Computed values

| compound | symmetry | case | method | result | experiment |
|---|---|---|---|---|---|
| rhombohedral Sn2Ge2SSe3 | R-3m | +1.6% biaxial strain in the (0001) plane | DFT (PBEsol) | lattice constant a 4.078 Å; lattice constant c 39.10 Å; density 5.763 g/cm³; mean distance to the nearest neighbour 2.840 Å; shortest distance from Se to its first shell of neighbours 2.817 Å; longest distance from Se to its first shell of neighbours 2.956 Å | - |
| Mg3GaAlO6 | R3m | +1% uniaxial strain along [0001] | DFT (r2SCAN) | lattice constant a 3.171 Å; lattice constant c 41.11 Å; density 3.697 g/cm³; mean distance to the nearest neighbour 1.938 Å; shortest distance from Al to its first shell of neighbours 2.046 Å; longest distance from Al to its first shell of neighbours 2.047 Å | - |
| BiSbTe3 | R3m | - | PBE+D3(BJ) | lattice constant a 4.330 Å; lattice constant c 30.04 Å; density 7.286 g/cm³; mean distance to the nearest neighbour 3.063 Å; shortest distance from Sb to its first shell of neighbours 3.013 Å; longest distance from Sb to its first shell of neighbours 3.161 Å | - |
| monoclinic Mo3ReS4Te4 | Pm | +2.4% biaxial strain in the (001) plane | r2SCAN+D3(BJ) | lattice constant a 6.092 Å; lattice constant b 3.365 Å; lattice constant c 12.81 Å; density 7.046 g/cm³; mean distance to the nearest neighbour 2.530 Å; shortest distance from Re to its first shell of neighbours 2.443 Å | - |
| rhombohedral CaZn3O4 | R3m | - | DFT (PBEsol) | lattice constant a 3.318 Å; lattice constant c 32.66 Å; density 4.804 g/cm³; mean distance to the nearest neighbour 1.985 Å; shortest distance from Ca to its first shell of neighbours 2.123 Å; longest distance from Ca to its first shell of neighbours 2.263 Å | - |
| Bi4P3Cl3 | Cm | - | DFT (PBE) | lattice constant a 17.46 Å; lattice constant b 3.903 Å; lattice constant c 9.348 Å; density 5.915 g/cm³; mean distance to the nearest neighbour 2.588 Å; β of the conventional cell 114.1 ° | - |
| trigonal Sn3SSe5 | P3m1 | - | PBE+D3(BJ) | lattice constant a 3.812 Å; lattice constant c 17.92 Å; density 5.764 g/cm³; mean distance to the nearest neighbour 2.702 Å; shortest distance from Se to its first shell of neighbours 2.718 Å; longest distance from Se to its first shell of neighbours 2.724 Å | - |
| monoclinic NiZrNb2O8 | P2 | - | PBE+U | lattice constant a 4.836 Å; lattice constant b 5.791 Å; lattice constant c 5.136 Å; β of the conventional cell 90.90 ° | - |
| orthorhombic GdPd2Ga | Pnma | - | PBE+U | lattice constant a 7.442 Å; lattice constant b 7.189 Å; lattice constant c 5.673 Å | - |
| monoclinic SiGe | P21/m | +1.2% biaxial strain in the (001) plane | DFT (PBE) | lattice constant a 5.666 Å; lattice constant b 4.021 Å; lattice constant c 7.905 Å; density 3.715 g/cm³; mean distance to the nearest neighbour 2.408 Å; shortest distance from Si to its first shell of neighbours 2.376 Å | - |
| monoclinic hafnium titanate | P2/c | +1% uniaxial strain along [001] | DFT (PBE) | lattice constant a 4.750 Å; lattice constant b 5.612 Å; lattice constant c 5.131 Å; density 7.056 g/cm³; mean distance to the nearest neighbour 1.948 Å; shortest distance from Ti to its first shell of neighbours 1.902 Å | unstrained HfTiO4 (Pbcn): density 7.21 g/cm³ |
| anti-K2NiF4-type Sr4P2O | - | - | DFT (PBE) | lattice constant a 4.834 Å; lattice constant c 16.06 Å; density 3.792 g/cm³; mean distance to the nearest neighbour 2.709 Å | a = 4.794 Å |